ScInO3 (space group I4/mcm)
functional: PBEsol
density: 5.480 g/cm³
mean distance to the nearest neighbour: 2.102 Å
lattice constant a: 5.696 Å
lattice constant c: 7.762 Å
mean distance from the In site to its 6 nearest neighbours: 2.097 Å

cubic Re3CuZn4 (space group Im-3m)
functional: PET-OMat-S (machine-learned potential)
volume: 14 Å³/atom

monoclinic Sc2InN3 (space group C2/m), (001) biaxial strain, ε∥ = +2.4%, ε⊥ = 0
functional: PBE
energy relative to the unstrained cell: 16.91 meV/atom
mean in-plane stress, positive in tension: 9.075 GPa

trigonal AlBN2 (space group P3m1), (0001) biaxial strain, ε∥ = -3%, ε⊥ = 0
functional: PBEsol
lowest optical phonon at the zone centre (negative if imaginary): 139.2 cm⁻¹

rhombohedral TiRuO3 (space group R3c), under 5 GPa pressure
functional: r²SCAN
volume: 10 Å³/atom

monoclinic Ga2Al2SbAs3 (space group Cm)
functional: HSE06@PBE
calculated band gap: 1.2 eV

monoclinic Fe3Co3Pd2Ni4 (space group Cm), uniaxial ε_[100] = +3.6%, ε⊥ = 0
functional: PBEsol
density of states within about 0.4 eV of the Fermi level: 1.142 states/eV per atom
spin polarisation near the Fermi level: -62.86 %
largest spin moment on one atom: 2.648 μB
energy relative to the unstrained cell: 14.20 meV/atom
uniaxial stress, positive in tension: 10.71 GPa

rhombohedral Zn5SeTe4 (space group R3m)
functional: PBEsol
mean electron effective mass: 0.10 m_e

orthorhombic Na5LiS6 (space group Amm2), (010) biaxial strain, ε = +1.6%
functional: PET-MAD-S 1.6 (machine-learned potential)
volume: 22 Å³/atom

monoclinic TiTaAl2 (space group C2/m)
functional: MACE-MPA-0 (machine-learned potential)
remark: without LO-TO splitting
highest zone-center phonon frequency: 290 cm-1

trigonal Sn2SeCTe5 (space group P3m1)
functional: r2SCAN+rVV10
formation energy: 0.4 eV/atom

monoclinic Sn3Si4C5Ge2 (space group Cm), under 4.5 GPa pressure
functional: PBE+SOC
calculated band gap: 0.0 eV

berlinite-type GaPO4
functional: MACE-MPA-0+D3(BJ) (machine-learned potential)
volume: 13 Å³/atom
lab value: volume 12.60 Å³/atom (173 K, diffraction)

hexagonal SiC (space group P6_3mc), (0001) biaxial strain, ε = +0.8%
functional: PBE
mean electron effective mass: 0.41 m_e
lab value: unstrained SiC (phase not stated): electron mass 0.6 m_e (mean value)

ZrPtS4, ultrathin sheet, uniaxial strain εyy = -2%, y in-plane and ⊥ shortest lattice vector
functional: HSE06@PBE
electron affinity: 4.9 eV

tetragonal Ba3Zr2S4Te3 (space group I4mm)
functional: LAK
density of states within about 0.4 eV of the Fermi level: 0.138 states/eV per atom

Hf3ZrTiN5 (space group Imm2), +1.5% biaxial strain in the (001) plane
functional: r²SCAN
longest distance from Zr to its first shell of neighbours: 2.311 Å
strain normal to the (001) plane: -1.002 %

tetragonal Fe3Co2Cu7 (space group P-4m2), under 8 GPa pressure
functional: PBE
calculated band gap: 0.0 eV

trigonal Mn2PCl (space group P3m1), ferromagnetically ordered
functional: LDA
density of states within about 0.2 eV of the Fermi level: 0.863 states/eV per atom
mean Fermi velocity: 1.196 10⁵ m/s
spin polarisation near the Fermi level: -52.79 %
largest spin moment on one atom: 3.453 μB

monoclinic In6As5Sb (space group Pm)
functional: PET-MAD-S 1.6 (machine-learned potential)
lowest optical phonon at the zone centre (negative if imaginary): 36.28 cm⁻¹

Li2SrGa2 (space group I4/mmm), +2% biaxial strain in the (001) plane
functional: PET-OMat-S (machine-learned potential)
lowest optical phonon at the zone centre (negative if imaginary): 72.47 cm⁻¹

V2ZrTi2N5 (space group Cm)
functional: PET-OMat-S (machine-learned potential)
remark: without LO-TO splitting
highest zone-center phonon frequency: 626 cm-1

bismoclite (BiOCl), under 8 GPa pressure
functional: PET-OMat-S+D3(BJ) (machine-learned potential)
volume: 17 Å³/atom
lab value: BiOCl (P4/nmm) at ambient pressure: volume 18.52 Å³/atom (diffraction)

PbHfO3 (space group P4mm)
functional: PBEsol
calculated smallest direct gap: 2.592 eV
lab value: PbHfO3 (perovskite, Pbam): band gap 3.4 eV (optical measurement)